PBEsol run on NaBe2Zn2P3 in R3m, R3m order with 50% unlike pairs finished: formation energy = -0.25 eV/atom
r²SCAN run on V12Cu3Ni in I4/mmm, on the lattice of Ti12Cu3Ni finished: density of states within about 0.4 eV of the Fermi level = 1.539 states/eV per atom
r2SCAN0 run on CH7N7O4 in Pc, +3.6% biaxial strain in the (001) plane, other dimensions held finished: calculated band gap = 5.04 eV
rev-vdW-DF2 run on BiGaSe2Te in R3m, at 8 GPa finished: density of states within about 0.2 eV of the Fermi level = 0.252 states/eV per atom
PBEsol run on ScNb4Fe5 in P4/mmm, -1.2% uniaxial strain along [100] finished: lattice constant c = 15.31 Å, density = 8.308 g/cm³, mean distance to the nearest neighbour = 2.603 Å, shortest distance from Nb to its first shell of neighbours = 2.554 Å, longest distance from Nb to its first shell of neighbours = 2.623 Å, mean transverse strain = 0.404 %
PBEsol run on HfMo2Si3C6 in P3m1 finished: density of states within about 0.4 eV of the Fermi level = 0.309 states/eV per atom
HSE06 run on Cu3GaTe4 in I-42m finished: calculated band gap = 0.00 eV
HSE06 run on GdCoGe3 in I4mm finished: magnetic moment = 1.39 μB/atom
LDA run on Rh3MnAs4 in Pm (remark: doubtful: it includes the strain energy of another functional's geometry) finished: formation energy = -0.39 eV/atom
HISS run on Y3Sc3Al2N8 in R3m, -1.5% uniaxial strain along [1-100] finished: calculated smallest direct gap = 2.347 eV, energy relative to the unstrained cell = 2.550 meV/atom, uniaxial stress, positive in tension = -4.764 GPa
LDA run on In3AlP4 in R-3m (remark: doubtful: it includes the strain energy of another functional's geometry) finished: formation energy = -0.11 eV/atom
PBEsol run on In2PAs in P-4m2 finished: volume = 26.8 Å³/atom
TM run on TaTiRu2 in P4/mmm finished: formation energy = -0.54 eV/atom
r2SCAN-L run on W2CoPt in Pmmm finished: formation energy = -0.01 eV/atom
LDA run on Cu2SnSiP4 in Aem2 (remark: doubtful: it includes the strain energy of another functional's geometry) finished: energy relative to the I-4 order = 20.12 meV/atom
r²SCAN run on TiNb6In in Amm2, at 4.5 GPa finished: calculated band gap = 0.00 eV
MS0 run on MgHg3Se3Te in P3m1, +3% biaxial strain in the (11-20) plane, other dimensions held finished: energy relative to the unstrained cell = 16.14 meV/atom, mean in-plane stress, positive in tension = 2.791 GPa
LAK run on Ga4Al3Sb2As5 in Imm2 finished: calculated smallest direct gap = 1.090 eV
PBEsol run on potassium peroxide (KO) in Cmce, -0.75% uniaxial strain along [100] finished: volume = 18.5 Å³/atom [lab value: unstrained KO (Cmce): volume 19.10 Å³/atom (diffraction)]
PBEsol run on SnGe in Amm2, -1% uniaxial strain along [100] finished: density of states within about 0.2 eV of the Fermi level = 0.383 states/eV per atom, uniaxial stress, positive in tension = -1.164 GPa
PET-OMAD-S (machine-learned potential) run on PdCu4 in Immm finished: lowest optical phonon at the zone centre (negative if imaginary) = 95.24 cm⁻¹
LAK run on TiMo2TaSi4 in Pmm2 finished: calculated band gap = 0.00 eV
SevenNet-0 (machine-learned potential) run on WSTe in F-43m finished: bulk modulus = 35 GPa
DSH run on Mg2CdZnS4 in P3m1 finished: calculated band gap = 3.72 eV